Compound  Space group  lab value  Functional  Result
orthorhombic PbVOF$_{5}$  Pbcm  -  r²SCAN shifted to the HSE06 gap  refractive index n (λ → ∞) 1.82; ε$_{∞}$ 3.30; refractive index at 589 nm 1.86; birefringence Δn at long wavelengths 0.049; birefringence value (Δn) at λ = 589 nm 0.053; constringence 29
orthorhombic ScPd$_{2}$Al$_{4}$  Pnma  -  r2SCAN meta-GGA  3d-projected local density of states at the Fermi level per eV per scandium atom 0.85; 4d-projected local density of states at the Fermi level per eV per palladium atom 0.14; 3p-projected local density of states at the Fermi level per eV per aluminum atom 0.31
monoclinic Ac$_{2}$ZnFeO$_{6}$  C2/m  -  r²SCAN+U  formation energy from the elements -2.7 eV/atom
monoclinic Sc$_{6}$Bi$_{5}$Sb  C2/m  -  r²SCAN+rVV10  density of states at the Fermi energy including spin-orbit interaction 0.18 per eV per atom
cubic calcium pyroantimonate  Fd$\bar{3}$m  Ca2Sb2O7 (Imma): bulk modulus 154.6 GPa (295 K, high-pressure X-ray diffraction to 9.23 GPa)  r2SCAN meta-GGA  incompressibility 164 GPa
tetragonal Ir2PrGe2  No. 129  -  r2SCAN meta-GGA  Re(ε) at 633 nm 0.74; Im(ε) at 633 nm 18
trigonal AgZnIrF$_{6}$  P$\bar{3}$1c  -  r2SCAN meta-GGA  2p orbital population per F atom (occupied states) 5.6; centre of gravity of the occupied F 2p states with respect to the top of the valence band -5.42 eV
Lu2Co2O7  I41/a  -  r²SCAN+U  Bader partial charge averaged over Lu sites 2.23 e; Bader partial charge averaged over Co sites 1.71 e; Bader partial charge averaged over O sites -1.13 e
orthorhombic RbURuO$_{6}$  Imma  -  r2SCAN meta-GGA  volume 17 Å^3/atom
orthorhombic NaSrFeF$_{6}$  P2$_{1}$2$_{1}$2$_{1}$  -  r²SCAN+U  average spin moment per Fe atom including induced moments 5 μB
orthorhombic Ca$_{2}$CuIn$_{3}$  Pmm2  -  r2SCAN meta-GGA  bandwidth of hyperbolic dispersion 0.18 eV; average interband ε₂ between 800 and 2500 nm 18
tetragonal Ta$_{2}$NbSi$_{2}$  P4/mbm  -  r2SCAN meta-GGA  volume 16 Å^3/atom
cubic Sr$_{3}$Ni$_{4}$In$_{4}$  I$\bar{4}$3m  -  r2SCAN meta-GGA  calculated energy gap 0.0 eV
monoclinic CsAg$_{3}$Se$_{2}$  C2/m  -  r²SCAN+rVV10  mean Bader atomic volume of cesium 36.8 Å^3; mean Bader atomic volume of silver 19.4 Å^3; mean Bader atomic volume of selenium 29.2 Å^3
BaPd2Ge2  I4/mmm  -  r2SCAN meta-GGA  Bader partial charge averaged over Ba sites 1.33 e; Bader partial charge averaged over Pd sites -0.56 e; Bader partial charge averaged over Ge sites -0.10 e
orthorhombic La$_{4}$PtSn$_{3}$  Pmm2  -  r2SCAN meta-GGA  product of resistivity and electron mean free path along the least favourable axis 92.1 ×10⁻¹⁶ Ω m²; current spin polarisation P 5 %